Computed values

According to r²SCAN+rVV10, a CsCu3O2(0001) slab (P-3m1) (another cut) (remark: may be polar) has an E_surf of 0.8 J/m2.

According to r²SCAN+rVV10, PbTiSnO6 (Pca21) has a compression modulus of 181 GPa.

At the r2SCAN meta-GGA level, MgBeC (P63/mmc) shows a formation enthalpy of 0.0 eV atom⁻¹.

According to r2SCAN meta-GGA, SrC2-I has a clamped-ion permittivity ε∞ computed with the r2SCAN functional of 3.36.

At the r2SCAN meta-GGA level, Rh2ZnTe (R-3m) shows a compression modulus of 151 GPa.

At the r2SCAN meta-GGA level, NbSb3O8 (Pc) shows a calculated direct band gap of 2.71 eV.

At the HSE06 hybrid DFT level, Sr2GeSe2S2 (Ama2) shows a calculated VBM–CBM gap of 3.2 eV.

At the an estimate of Ce³⁺'s light (PBEsol ΔSCF and a learned potential's force constants) level, Ba2Sr2Be2(CN2)3N2 (P4/mbm) shows a Ce(III) luminescence Stokes shift (est.) of 0.38 eV and an est. emission FWHM per band (Ce³⁺ doublet, 300 K) of 247 meV.